Computed values

PBEsol predicts that Li3In2 (R-3m) has a ρ of 4.512 g cm⁻³, an average nearest-neighbour interatomic distance of 2.820 Å, an a-axis length of 4.696 Å, a c-axis length of 14.48 Å and an average In-site bond length (14 nearest neighbors) of 3.076 Å. When it is measured, a = 4.748, c = 14.74 Å (diffraction).
GW (G₀W₀@PBE) predicts that zincblende ZnO (+2.25% (001) biaxial strain, out-of-plane dimension fixed) has a calculated direct gap E_g,dir of 1.631 eV. When unstrained ZnO (zinc blende, F-43m) is measured, the band gap is 3.27 eV.